Computed values

| Compound | Symmetry | Case | measured | Method | Remark | Result |
|---|---|---|---|---|---|---|
| InGaZnO4(11-20) surface | No. 160 | 8.4 Å film | - | DFT (PBE) | - | mean NN distance 1.967 angstrom; z_max − z_min of the slab's atomic positions 6.915 angstrom; shortest interatomic distance 1.868 angstrom |
| Mn2PtNi5 | No. 123 | neutral platinum vacancy, 32-atom cell, from the pure elements | - | r2SCAN+rVV10 | doubtful: it includes the strain energy of another functional's geometry | formation enthalpy 2.63 eV |
| Nb(110) surface | - | 14.0 Å film | work function 4.33 eV ((110) face, photoelectric) | DFT (PBE) | - | work function 4.52 eV |
| In4GaP2Sb3 | Cm | - | - | r2SCAN meta-GGA | - | average volume per atom 29.9 Å³/atom |
| HfZrTiSiO8 | Imm2 | - | - | MACE-MPA-0 (machine-learned potential) | - | Debye temperature from elastic constants 596.6 K |
| Co3Ir(0001) surface | No. 194 | 4.1 Å film | - | DFT (PBE) | - | calculated band-gap energy 0.00 eV |
| GeSi4C | P3m1 | - | - | r2SCAN meta-GGA | doubtful: it includes the strain energy of another functional's geometry | E_form 0.29 eV per atom |
| Al2InN3 | No. 36 | carbon-for-nitrogen substitution (3-fold site), 1 in 18 | - | DFT (PBE) | - | lattice constant a 9.858 angstrom; unit-cell edge length b 5.657 angstrom; unit-cell edge length c 5.286 angstrom; mean dopant-site bond length (CN = 3) 1.982 angstrom; ΔV/V (per-atom volumes) 0.974 % |
| Si7C | No. 215 | - | - | r2SCAN meta-GGA | - | N(E) within ~0.4 eV of EF 0.051 states/eV per atom |
| Ti4CN3 | No. 166 | - | - | DFT (PBEsol) | - | E_form -1.71 eV per atom |
| Pd5Ni(10-10) surface | No. 164 | 4.8 Å film | - | WC | - | calculated band-gap energy 0.00 eV |
| YP | I4/mmm | - | - | DFT (PBEsol) | - | c-axis resistivity–mean free path product 55.24 10⁻¹⁶ Ω m² |
| alpha-cristobalite SiO2 | - | neutral silicon vacancy, 24-atom cell | - | DFT (PBE) | - | net magnetic moment of the simulation cell (spin only) 3.999 Bohr magnetons; largest atomic spin magnetic moment 0.762 Bohr magnetons |
| tolbachite (CuCl2) | - | two-dimensional (2D) nanosheet, 3 layers | - | DFT (PBE) | - | EA 6.49 eV |
| tetragonal SrTiO3 | - | - | volume 11.84 Å³/atom (diffraction) | DFT (PBE) | - | average volume per atom 12.3 Å³/atom |
| HfNbO4(100) surface | No. 59 | 3.6 Å film | - | r2SCAN+SOC | - | work function 3.36 eV |
| C | Fd-3m | (111) surface, 10.3 Å film, hydrogen-capped | - | RPBE | - | EA 0.86 eV |
| NiAs-type NiBi | P63/mmc | Pb substituting for Bi, 1 in 16 | - | DFT (PBEsol) | - | N(E) within ~0.4 eV of EF 0.600 states/eV per atom |
| BiInSb2Te6 | No. 8 | two-dimensional (2D) nanosheet, 2 layers | - | PBE+D3(BJ) | doubtful | EA 4.52 eV |
| Nb6CN2 | No. 149 | - | - | optB88-vdW | - | E_form -0.99 eV per atom |
| LaNi2P2(100) surface | No. 139 | 6.0 Å film | - | PET-OMat-S (machine-learned potential) | - | surface formation energy 1.20 J m-2 |
| Hf2InC MAX phase(10-10) surface | - | 5.8 Å film | - | DFT (PBE) | - | surface formation energy 2.12 J m-2 |
| MgO(001) surface | - | 12.6 Å film | surface energy 1.2 J/m² ((001) face, extrapolated to 0 K, cleavage or contact angle) | DFT (PBEsol) | - | surface formation energy 1.02 J m-2 |
| ordered AlSb0.25As0.75 | No. 215 | - | - | r2SCAN meta-GGA | - | average volume per atom 24.4 Å³/atom |
| Sc3AlN4 | C2/m | (010) surface, 6.2 Å film | - | DFT-LDA | doubtful: it includes the strain energy of another functional's geometry | surface formation energy 2.83 J m-2 |
| tetragonal YOCl(100) surface | - | 3.9 Å film | - | DFT (PBEsol) | - | E_vac − E_VBM 7.12 eV |
| ZnGeN2(11-20) surface | No. 160 | 8.1 Å film | bulk ZnGeN2 (orthorhombic, Pna21): band gap 3.3 eV (direct) | r2SCANh | - | calculated band-gap energy 1.16 eV |
| SnGe2 | No. 156 | neutral tin vacancy (site 2 of 2), 24-atom cell | - | DFT-LDA | - | N(E) within ~0.4 eV of EF 0.303 states/eV per atom |
| ordered Ta0.5Nb0.5C(11-20) surface | No. 187 | 7.4 Å film | - | DFT (PBE) | doubtful: it includes the strain energy of another functional's geometry | surface formation energy 2.39 J m-2 |
| NbSiC2 | No. 186 | neutral hydrogen at an interstitial site, 32-atom cell | - | r2SCAN meta-GGA | doubtful: the average over energy may be far from the value at the Fermi level itself, and can even change the other way | N(E) within ~0.4 eV of EF 0.371 states/eV per atom |
| Ge3Si3N8 | P-6 | O substituting for N (next to 3 Ge), 6.25% O | - | r2SCAN meta-GGA | - | lattice constant a 7.886 angstrom; unit-cell edge length c 2.995 angstrom; mean dopant-site bond length (CN = 3) 1.921 angstrom; ΔV/V (per-atom volumes) 1.735 % |
| InGaN2 | R3m | (11-20) surface, 10.2 Å film | - | HSE06@PBE | - | EA 4.66 eV |